TPSSh predicts that Mo2O2ICl7 (space group No. 1) (-1.5% biaxial strain in the (100) plane) has a calculated smallest direct gap of 1.158 eV.
HSE06 predicts that Rb2AsSiH (space group P21/m) has a calculated smallest direct gap of 1.164 eV.
LC-ωPBE predicts that NaBaCoH6 (space group No. 216) (+3.38% shear strain between [110] and [001]) has a calculated smallest direct gap of 9.700 eV, an energy relative to the unstrained cell of 0.623 meV/atom and a shear stress of 0.484 GPa.
HSE06 predicts that Cs2LuScTe4 (space group R-3m) has a calculated smallest direct gap of 2.354 eV, a shear modulus (Hill average) of 18.03 GPa, a Young's modulus (Hill average) of 45.03 GPa, an elastic constant C11 of 53.83 GPa, an elastic constant C12 of 15.39 GPa and an elastic constant C13 of 18.01 GPa.
optB88-vdW predicts that C20H17ClN2O4 (space group P1) (at 2 GPa) has a calculated smallest direct gap of 3.165 eV.
HSE06 predicts that Si3Ge4 (space group No. 12) has a calculated smallest direct gap of 1.571 eV.
CAM-B3LYP predicts that HfZrMo4O16 (space group No. 6) (+0.8% biaxial strain in the (001) plane) has a calculated smallest direct gap of 8.119 eV.
Experiment gives unstrained PbSnO3 (Fd-3m) a band gap of 2.8 eV (powder, UV-vis diffuse reflectance). HSE06 predicts that PbSnO3 (space group No. 140) (-1.5% biaxial strain in the (001) plane) has a calculated smallest direct gap of 3.928 eV, an energy relative to the unstrained cell of 5.479 meV/atom and a mean in-plane stress, positive in tension of -4.184 GPa.
HSE06 predicts that Ag2TaNbO6 (space group No. 146) has a calculated smallest direct gap of 3.648 eV and a hole mass (harmonic mean over directions) of 1.728 m_e.
HSE06+D3 gives Se2S (space group No. 1) (-1.2% biaxial strain in the (001) plane) a calculated smallest direct gap of 2.435 eV, an energy relative to the unstrained cell of 0.420 meV/atom and a mean in-plane stress, positive in tension of -0.104 GPa.
TPSSh predicts that Mg3ZnPb2S4Se2 (space group No. 1) (-0.75% biaxial strain in the (001) plane) has a calculated smallest direct gap of 2.653 eV.
HSE06 gives Pb3CdSe4 (space group I4/mmm) (at 2 GPa) a calculated smallest direct gap of 0.555 eV.
HSE06 predicts that Al4PAsBiSb (space group No. 6) has a calculated smallest direct gap of 0.716 eV.
Measurements on SiC (3C, F-43m) find a smallest direct gap of 6.0 eV (298 K). MS2 gives 4H-SiC (space group P63mc) a calculated smallest direct gap of 3.696 eV.
HSE06 predicts that an atomically thin sheet of As5P (+0.75% biaxial strain in its plane) has a calculated smallest direct gap of 0.919 eV.
Measurements on BaTiO3 (Pm-3m) at ambient pressure find a band gap of 3.41 eV (thermal gap from high-temperature equilibrium conductivity (above 600 C), conductivity minimum vs PO2). PBEsol gives BaTiO3 (space group No. 221) (at 12 GPa) a calculated smallest direct gap of 1.913 eV.
LDA predicts that C7H4Br2O (space group No. 11) (+1.5% biaxial strain in the (010) plane) has a calculated smallest direct gap of 2.215 eV.
rSCAN gives Mg2SnO4 (space group No. 36) a calculated smallest direct gap of 3.493 eV.
DD-r²SCANH predicts that Mg2MoO5 (space group No. 63) (at 15 GPa) has a calculated smallest direct gap of 4.113 eV.
GW (G₀W₀@r²SCAN) gives ZrSeTe (space group No. 24) a calculated smallest direct gap of 2.522 eV and a median energy of the optical transitions of 4.914 eV.
LC-ωPBE predicts that RbTe (space group P-62m) has a calculated smallest direct gap of 6.615 eV.
PBE0 predicts that HgMg2S3 (space group No. 156) has a calculated smallest direct gap of 2.716 eV.
AM05 gives HfSnO4 (space group Pmn21) (+3% uniaxial strain along [001], other dimensions held) a calculated smallest direct gap of 2.085 eV.
revPBE0 gives KInS2 (space group No. 33) (+2% biaxial strain in the (100) plane, other dimensions held) a calculated smallest direct gap of 3.776 eV.
PBEsol predicts that K2SF2Cl4 (space group No. 139) has a calculated smallest direct gap of 2.268 eV.
HSE06 predicts that Cu2InGaSe4 (space group No. 82) has a calculated smallest direct gap of 2.531 eV.
B3LYP gives MgCN2 (space group No. 166) (-3% uniaxial strain along [0001]) a calculated smallest direct gap of 6.152 eV.
DD-r²SCANH predicts that LiCN (space group No. 62) has a calculated smallest direct gap of 10.44 eV.
HSE06 predicts that Ba2CaUO6 (space group No. 225) has a calculated smallest direct gap of 4.242 eV and a hole mass (harmonic mean over directions) of 1.773 m_e.
DD-RSH-CAM gives Sn6H16O4P2 (space group No. 2) a calculated smallest direct gap of 3.958 eV.
TPSSh predicts that Mg2Hg4SSe5 (space group No. 156) has a calculated smallest direct gap of 0.348 eV.
MN12-SX gives SrAg2S2 (space group No. 141) (+1.5% uniaxial strain along [100]) a calculated smallest direct gap of 3.168 eV.